Crystal & Space group & System & Functional & Result & measured \\
\hline
zinc-blende beryllium selenide & F-43m & at a pressure of 5 GPa & PBEsol+D3(BJ) & mean clamped-ion dielectric constant 6.251; orientationally averaged refractive index in the long-wavelength limit 2.500; linear birefringence (e-ray index minus o-ray index) 0.000 & BeSe (F-43m) at ambient pressure: electronic permittivity = 6.1 \\
K4 Ni1 Se4 Zn1 & C2/m & - & DFT (PBEsol) & G$_{Hill}$ 13.89 GPa; modulus of elasticity (Hill average) 36.03 GPa; ω$_{max}$(Γ) of the simulation cell 274.4 cm⁻¹; Poisson's ratio (Hill) 0.296; isotropic aggregate V$_P$ 3.564 km/s; polycrystalline shear wave velocity 1.917 km/s & - \\
HfZrCoNi & Amm2 & +1% biaxial strain in the (001) plane & r2SCAN meta-GGA & lowest zone-centre optic mode frequency (negative when imaginary) 108.7 cm⁻¹ & - \\
I2 Se1 Sr2 & P-3m1 & keeping the Sr$_2$TeI$_2$ lattice & HSE06+D3 & calculated band-gap energy 4.0 eV & - \\